r2SCAN run on CsKZrF6 in #149, -3% biaxial strain in the (10-10) plane finished: unit cell dimension c = 5.614 Å, crystallographic density Dx = 3.105 g/cc, mean nearest-neighbor separation = 2.189 Å, min. F–1NN distance = 2.016 Å, longest F–neighbour distance in the first coordination sphere = 2.020 Å, out-of-plane strain normal to (10-10) = 2.871 %
r2SCAN run on Ti3ReNi2 in #123, -1.5% uniaxial strain along [100] finished: unit cell dimension c = 8.839 Å, crystallographic density Dx = 8.901 g/cc, mean nearest-neighbor separation = 2.609 Å, min. Ni–1NN distance = 2.582 Å, longest Ni–neighbour distance in the first coordination sphere = 3.100 Å, mean transverse normal strain = 0.545 %
r2SCAN run on VPt in P4/mmm, +4.5% biaxial strain in the (100) plane finished: unit cell dimension c = 4.061 Å, crystallographic density Dx = 13.56 g/cc, mean nearest-neighbor separation = 2.645 Å, min. Pt–1NN distance = 2.645 Å, longest Pt–neighbour distance in the first coordination sphere = 2.805 Å, out-of-plane strain normal to (100) = -1.470 % [lab value: unstrained VPt (P4/mmm): a = 2.694, c = 3.88 Å (diffraction)]
r²SCAN+D3(BJ) run on Ge3Ga3Sb3SeS2 in #157, -1% uniaxial strain along [11-20] finished: unit cell dimension c = 8.004 Å, crystallographic density Dx = 4.939 g/cc, mean nearest-neighbor separation = 2.458 Å, min. Sb–1NN distance = 2.585 Å, longest Sb–neighbour distance in the first coordination sphere = 2.594 Å, mean transverse normal strain = 0.328 %
r2SCAN run on AgAuSrSnCl6 in #146 (remark: doubtful: two programs disagree under PBEsol) finished: unit cell dimension c = 20.23 Å
r2SCAN run on zircon-type hafnium silicate, +1% biaxial strain in the (100) plane finished: unit cell dimension c = 6.031 Å, crystallographic density Dx = 6.844 g/cc, mean nearest-neighbor separation = 1.710 Å, min. Si–1NN distance = 1.629 Å, longest Si–neighbour distance in the first coordination sphere = 1.630 Å, out-of-plane strain normal to (100) = -0.499 % [lab value: unstrained HfSiO4 (hafnon (zircon type), I41/amd): a = 6.572, c = 5.963 Å (synthetic); unstrained HfSiO4 (tetragonal, I41/amd): density = 7 g/cm³ (298 K)]
r2SCAN run on zirconium carbosulfide MAX phase, -3% biaxial strain in the (10-10) plane finished: unit cell dimension c = 11.83 Å, crystallographic density Dx = 6.306 g/cc, mean nearest-neighbor separation = 2.376 Å, min. Zr–1NN distance = 2.288 Å, longest Zr–neighbour distance in the first coordination sphere = 2.344 Å, out-of-plane strain normal to (10-10) = 2.175 % [lab value: unstrained Zr2CS (P63/mmc): density = 6.2 g/cm³ (theoretical density from lattice parameters); unstrained Zr2CS (hexagonal, P63/mmc): a = 3.4, c = 12.11 Å]
HSE06 run on KB3S5 in P1, +1.2% uniaxial strain along [010] (remark: doubtful: two programs disagree under PBEsol) finished: unit cell dimension c = 6.349 Å
r2SCAN run on Ta2CrFe in #123 (remark: doubtful) finished: unit cell dimension c = 6.121 Å
r2SCAN run on Cs2K2ZnP2 in R-3m, +0.75% biaxial strain in the (11-20) plane finished: unit cell dimension c = 25.98 Å, crystallographic density Dx = 2.859 g/cc, mean nearest-neighbor separation = 2.891 Å, min. P–1NN distance = 2.203 Å, longest P–neighbour distance in the first coordination sphere = 2.203 Å, out-of-plane strain normal to (11-20) = -0.492 %
r2SCAN run on Pd6Ge2S in #189 (remark: doubtful) finished: unit cell dimension c = 3.292 Å
r2SCAN run on Pb3Sn2S2Se3 in #160, -1.5% biaxial strain in the (11-20) plane finished: unit cell dimension c = 52.03 Å, crystallographic density Dx = 7.111 g/cc, mean nearest-neighbor separation = 2.949 Å, min. Se–1NN distance = 2.972 Å, longest Se–neighbour distance in the first coordination sphere = 3.080 Å, out-of-plane strain normal to (11-20) = 0.676 %
r2SCAN run on Co2Sn2Si in #164 (remark: doubtful: two programs disagree under PBEsol) finished: unit cell dimension c = 6.751 Å
r2SCAN run on zinc metagermanate ilmenite, +1.5% biaxial strain in the (11-20) plane finished: unit cell dimension c = 14.06 Å, crystallographic density Dx = 6.145 g/cc, mean nearest-neighbor separation = 1.898 Å, min. O–1NN distance = 1.865 Å, longest O–neighbour distance in the first coordination sphere = 2.017 Å, out-of-plane strain normal to (11-20) = -1.045 % [lab value: ZnGeO3 (ilmenite type, high-pressure phase, R-3): a = 4.957, c = 13.86 Å]
r2SCAN run on magnesium germanium nitride in #166, +3% biaxial strain in the (10-10) plane finished: unit cell dimension c = 15.31 Å, crystallographic density Dx = 5.260 g/cc, mean nearest-neighbor separation = 2.054 Å, min. Ge–1NN distance = 2.006 Å, longest Ge–neighbour distance in the first coordination sphere = 2.088 Å, out-of-plane strain normal to (10-10) = -1.106 % [lab value: unstrained MgGeN2 (Pna21): density = 4.41 g/cm³ (X-ray density, X-ray powder diffraction)]
HSE06 run on Cu2GaBS4 in #82, +1.5% uniaxial strain along [100] finished: unit cell dimension c = 9.755 Å, crystallographic density Dx = 4.207 g/cc, mean nearest-neighbor separation = 2.080 Å, min. Ga–1NN distance = 2.288 Å, longest Ga–neighbour distance in the first coordination sphere = 2.290 Å, mean transverse normal strain = -0.498 %
r2SCAN run on stannite Cu2HgSiTe4, -0.8% uniaxial strain along [100] finished: unit cell dimension c = 11.88 Å, crystallographic density Dx = 6.432 g/cc, mean nearest-neighbor separation = 2.595 Å, min. Cu–1NN distance = 2.569 Å, longest Cu–neighbour distance in the first coordination sphere = 2.570 Å, mean transverse normal strain = 0.307 % [lab value: unstrained Cu2HgSiTe4 (tetragonal, I-42m): a = 6.092, c = 11.831 Å, density = 6.5416 g/cm³ (calculated from X-ray cell)]
r2SCAN run on Al2BP2As in I-4m2, +1% uniaxial strain along [100] finished: unit cell dimension c = 16.19 Å, crystallographic density Dx = 3.069 g/cc, mean nearest-neighbor separation = 2.239 Å, min. P–1NN distance = 2.119 Å, longest P–neighbour distance in the first coordination sphere = 2.344 Å, mean transverse normal strain = -0.196 %
r2SCAN run on BaSiO3 in R-3m, -1.2% biaxial strain in the (11-20) plane finished: unit cell dimension c = 19.73 Å, crystallographic density Dx = 6.091 g/cc, mean nearest-neighbor separation = 1.994 Å, min. Si–1NN distance = 1.780 Å, longest Si–neighbour distance in the first coordination sphere = 1.854 Å, out-of-plane strain normal to (11-20) = 0.652 % [lab value: unstrained BaSiO3 (orthorhombic, P212121): density = 4.399 g/cm³ (298 K)]
r2SCAN run on infinite-layer CaCuO2, -1% uniaxial strain along [100] finished: unit cell dimension c = 3.167 Å, crystallographic density Dx = 4.864 g/cc, mean nearest-neighbor separation = 2.048 Å, min. Ca–1NN distance = 2.471 Å, longest Ca–neighbour distance in the first coordination sphere = 2.493 Å, mean transverse normal strain = 0.294 % [lab value: unstrained CaCuO2 (P4/mmm): a = 3.853, c = 3.177 Å (powder)]
HSE06 run on tungsten trioxide in #129, -1.2% biaxial strain in the (100) plane finished: unit cell dimension c = 3.932 Å, crystallographic density Dx = 7.041 g/cc, mean nearest-neighbor separation = 1.807 Å, min. W–1NN distance = 1.729 Å, longest W–neighbour distance in the first coordination sphere = 1.885 Å, out-of-plane strain normal to (100) = 0.966 % [lab value: unstrained WO3 (monoclinic, P21/c): density = 7.2 g/cm³; unstrained WO3 (tetragonal, P4/nmm): a = 5.25, c = 3.915 Å (above 700 °C)]
HSE06+D3 run on TeSe2 in #166, +0.5% uniaxial strain along [1-100] finished: unit cell dimension c = 19.09 Å, crystallographic density Dx = 5.600 g/cc, mean nearest-neighbor separation = 2.790 Å, min. Te–1NN distance = 2.790 Å, longest Te–neighbour distance in the first coordination sphere = 2.793 Å, mean transverse normal strain = -0.136 %
r2SCAN run on Ru3Pt2Ni in #123, +1.5% biaxial strain in the (100) plane finished: unit cell dimension c = 11.47 Å, crystallographic density Dx = 15.05 g/cc, mean nearest-neighbor separation = 2.608 Å, min. Pt–1NN distance = 2.655 Å, longest Pt–neighbour distance in the first coordination sphere = 2.776 Å, out-of-plane strain normal to (100) = -1.160 %
PBEsol run on HgIn4Sb4S in #160, +1% uniaxial strain along [1-100] finished: unit cell dimension c = 54.82 Å, crystallographic density Dx = 5.925 g/cc, mean nearest-neighbor separation = 2.728 Å, min. In–1NN distance = 2.488 Å, longest In–neighbour distance in the first coordination sphere = 2.824 Å, mean transverse normal strain = -0.311 %